* cubic SnSc3 [Pm-3m]: DFT-PBE magnetic moment per atom 0.51 μB per atom
* tetragonal Fe2Pb5O7Cl2 [I4/mmm]: DFT (r2SCAN) calculated band gap 0.27 eV
* Rh2Ge [Pnma]: DFT (r2SCAN) crystal density 11.08 g/cm3, formation energy with respect to competing phases -38 meV/atom, cohesion energy 5.39 eV atom⁻¹, DOS at the Fermi level 0.79 per eV per atom; vs experiment: density 11.2 g/cm³ (calculated from X-ray cell)
* tetragonal Ir3W3Sc2 [P4/mmm]: DFT (r2SCAN) volume per atom 16.4 A^3/atom
* orthorhombic Ni4FeP [Cmcm]: DFT (r2SCAN) volume per atom 10.9 A^3/atom
* orthorhombic FeAgS2 [Pmc21]: r2SCAN+rVV10 magnetic moment per atom 0.00 μB per atom
* orthorhombic SrGeOTeS [P212121]: HSE06+D3 magnetic moment per atom 0.00 μB per atom
* orthorhombic AgBaO2Br [Fmmm]: r2SCAN+rVV10 magnetic moment per atom 0.00 μB per atom
* triclinic AlMnSb2O6 [P1]: DFT (r2SCAN) (remark: the magnetic order is undecided) magnetic moment per atom 0.40 μB per atom
* rhombohedral Lu3TmC2O2 [R-3m]: DFT (r2SCAN) volume per atom 14.1 A^3/atom
* triclinic CrCo2LiO4 [P-1]: r2SCAN+U maximum local magnetic moment 2.60 μ_B, net magnetization 1.43 T, energy change from FM to the most stable non-FM ordering 7.8 meV per magnetic atom
* triclinic MgF2·5H2O [P-1]: an optimally tuned hybrid calculated band gap 10.64 eV
* orthorhombic Bi3Tl2Na3 [Cmcm]: r2SCAN+rVV10 volume per atom 30.9 A^3/atom
* trigonal PtLa2I2 [P-3m1]: DFT-PBE volume per atom 38.8 A^3/atom
* orthorhombic Lu2SrO4 [Cmcm]: DFT (r2SCAN) crystal density 8.45 g/cm3, formation energy with respect to competing phases 33 meV/atom, cohesion energy 6.72 eV atom⁻¹
* orthorhombic Mn6K5Sb6 [Cmm2]: DFT-PBE crystal density 4.07 g/cm3, formation energy with respect to competing phases 90 meV/atom, cohesion energy 2.76 eV atom⁻¹, DOS at the Fermi level 0.35 per eV per atom
* triclinic RuNaBrF5 [P-1]: r2SCAN+rVV10 volume per atom 16.3 A^3/atom
* Na4GeO4 [P-421c]: a learned potential, on a structure that the potential relaxed and DFT didn't MLIP-relaxed volume (no DFT relaxation) 12.74 A^3/atom, MLFF formation energy E_form of the MLFF-optimised structure without DFT re-optimisation -1.935 eV atom⁻¹, MLIP energy above competing phases (MLIP-relaxed structure, no DFT relaxation) 44 meV/atom
* tetragonal Sc2Ba2O5 [P4/mmm]: DFT (r2SCAN) volume per atom 15.7 A^3/atom
* orthorhombic Li2NaP [Pmmn]: DD-RSH-CAM offset of the lowest direct gap above the band gap calculated with DD-RSH-CAM 0.01 eV
* GdCo2RuB2 [Cmmm]: DFT (r2SCAN) maximum local magnetic moment 7.13 μ_B, net magnetization 0.93 T, absolute spin polarisation at the Fermi level 33 %, energy change from FM to the most stable non-FM ordering -18 meV per magnetic atom
* SrRuSn4 [I4/mcm]: DFT (r2SCAN) magnetic moment per atom 0.00 μB per atom
* Na2FeO4 [Fd-3m]: DFT-PBE magnetic moment per atom 0.00 μB per atom
* tetragonal SrClF [I41md]: hybrid DFT (HSE06) calculated band gap 6.72 eV
* hexagonal TiBaS3 [P63/mmc]: DFT (r2SCAN) crystal density 4.06 g/cm3, formation energy with respect to competing phases 22 meV/atom, cohesion energy 5.05 eV atom⁻¹, DOS at the Fermi level 0.02 per eV per atom
* rhombohedral ReAg2Cl6 [R-3]: HSE06+D3 calculated direct gap Eg^dir 2.67 eV, crystal density 5.03 g/cm3
* monoclinic Co2NiMgO4 [C2/m]: r2SCAN+U ΔHf -1.69 eV atom⁻¹
* Sc8Pt3B6 [Cmmm]: DFT (r2SCAN) crystal density 6.92 g/cm3, formation energy with respect to competing phases 100 meV/atom, cohesion energy 5.98 eV atom⁻¹, DOS at the Fermi level 0.38 per eV per atom
* VO2 [P63/m]: r2SCAN+U maximum local magnetic moment 0.76 μ_B, net magnetization 0.19 T, energy change from FM to the most stable non-FM ordering 13 meV per magnetic atom
* shandite Sn2Ni3S2: r2SCAN+rVV10 volume per atom 16.0 A^3/atom; vs experiment: volume 16.25 Å³/atom (diffraction)
* trigonal InRh5Ba3 [P-3m1]: DFT (r2SCAN) crystal density 9.03 g/cm3, formation energy with respect to competing phases 5 meV/atom, cohesion energy 4.25 eV atom⁻¹, DOS at the Fermi level 0.36 per eV per atom
* ε-FeO2H [Pmn21]: r2SCAN+rVV10 crystal density 4.53 g/cm3, formation energy with respect to competing phases 5 meV/atom, cohesion energy 4.72 eV atom⁻¹; vs experiment: FeO2H (goethite, Pnma): density 4.3 g/cm³ (specific gravity)